{"formula": "monoclinic Al5AsIn2Sb6", "sg": "Cm, No. 8", "xc": "PBEsol", "atomic volume [Å3/atom]": 30}
{"formula": "rhombohedral AlGaO3", "sg": "R32, No. 155", "xc": "PBE+D3(BJ)", "atomic volume [Å3/atom]": 9}
{"formula": "Au6InSn", "sg": "P4/mmm", "xc": "PET-MAD-S 1.6 (machine-learned potential)", "atomic volume [Å3/atom]": 19}
{"formula": "Cs3SrPb2Cl9", "sg": "P-3m1", "xc": "PET-OMAD-S (machine-learned potential)", "atomic volume [Å3/atom]": 36}
{"formula": "orthorhombic NiGe", "sg": "Pnma", "xc": "PBE", "atomic volume [Å3/atom]": 14, "measured": "volume = 13.40 Å³/atom (diffraction)"}
{"formula": "CdHgSSe", "sg": "R3m", "xc": "PET-OMAD-S (machine-learned potential)", "atomic volume [Å3/atom]": 27}
{"formula": "tetragonal F7GeTl3", "sg": "P4/mbm, No. 127", "xc": "PET-MAD-S 1.6 (machine-learned potential)", "atomic volume [Å3/atom]": 17}
{"formula": "Nb3VN4", "sg": "P-6m2", "xc": "PBEsol", "atomic volume [Å3/atom]": 10}
{"formula": "monoclinic CsGa2RbS4", "sg": "C2, No. 5", "xc": "r²SCAN", "atomic volume [Å3/atom]": 30}
{"formula": "cubic InN", "sg": "F-43m, No. 216", "xc": "PBE", "atomic volume [Å3/atom]": 16, "measured": "InN (P63mc): volume = 15.39 Å³/atom (diffraction)"}
{"formula": "body-centered cubic Ta", "xc": "PET-OMat-S (machine-learned potential)", "atomic volume [Å3/atom]": 18, "measured": "volume = 18.01 Å³/atom (diffraction)"}
{"formula": "BaSrIn2O5", "sg": "Cm", "xc": "PBE", "atomic volume [Å3/atom]": 17}
{"formula": "cubic AgNi", "sg": "Pm-3m, No. 221", "xc": "MACE-MPA-0 (machine-learned potential)", "atomic volume [Å3/atom]": 14}
{"formula": "monoclinic BiSbTe3", "sg": "P21/m, No. 11", "xc": "PBE+D3(BJ)", "atomic volume [Å3/atom]": 33}
{"formula": "hexagonal Ga2SeTe", "sg": "P-6m2, No. 187", "xc": "PBE+D3(BJ)", "atomic volume [Å3/atom]": 27}
{"formula": "BaSrHfZrO6", "sg": "Pmmm", "xc": "LDA", "atomic volume [Å3/atom]": 14}
{"formula": "cubic Ba2O6PbZr", "sg": "Fm-3m, No. 225", "xc": "PBE", "atomic volume [Å3/atom]": 16}
{"formula": "orthorhombic AsGaInN", "sg": "Pmc21, No. 26", "xc": "PBEsol", "atomic volume [Å3/atom]": 19}
{"formula": "tetragonal AgCuSn", "sg": "I4/mmm, No. 139", "xc": "r²SCAN", "atomic volume [Å3/atom]": 18}
{"formula": "orthorhombic Cd2S3SeZn2", "sg": "Fmm2, No. 42", "xc": "PET-OMat-S (machine-learned potential)", "atomic volume [Å3/atom]": 24}
{"formula": "orthorhombic GeHf2O8Si", "sg": "Cmmm, No. 65", "xc": "MACE-MPA-0 (machine-learned potential)", "atomic volume [Å3/atom]": 11}
{"formula": "rhombohedral GeMgO6Ti2", "sg": "R3, No. 146", "xc": "PBEsol", "atomic volume [Å3/atom]": 11}
{"formula": "monoclinic MgO3Zn2", "sg": "Cm, No. 8", "xc": "r²SCAN", "atomic volume [Å3/atom]": 12}
{"formula": "monoclinic Ge2Se3Sn2Te", "sg": "Cm, No. 8", "xc": "PBE", "atomic volume [Å3/atom]": 28}
{"formula": "SiC3", "sg": "P-4m2", "xc": "revPBE", "atomic volume [Å3/atom]": 8}
{"formula": "triclinic HfO8Si2Sn", "sg": "P1, No. 1", "xc": "MACE-MPA-0 (machine-learned potential)", "atomic volume [Å3/atom]": 19}
{"formula": "LaSO", "sg": "Cmce", "xc": "PBEsol", "atomic volume [Å3/atom]": 19, "measured": "volume = 19.43 Å³/atom (diffraction)"}
{"formula": "α-quartz GeO2", "sg": "P3121, No. 152", "xc": "PBEsol", "atomic volume [Å3/atom]": 13, "measured": "volume = 13.54 Å³/atom (298 K, diffraction)"}
{"formula": "HfPtSi", "sg": "Pnma", "xc": "PBEsol", "atomic volume [Å3/atom]": 16, "measured": "volume = 15.91 Å³/atom (diffraction)"}
{"formula": "orthorhombic CGeRe2Y", "sg": "Cmcm, No. 63", "xc": "PET-MAD-S 1.6 (machine-learned potential)", "atomic volume [Å3/atom]": 16}
{"formula": "Rb2CdICl3", "sg": "Immm", "xc": "PBE", "atomic volume [Å3/atom]": 39}
{"formula": "SnSi", "sg": "I-4m2", "xc": "PET-OMAD-S (machine-learned potential)", "atomic volume [Å3/atom]": 27}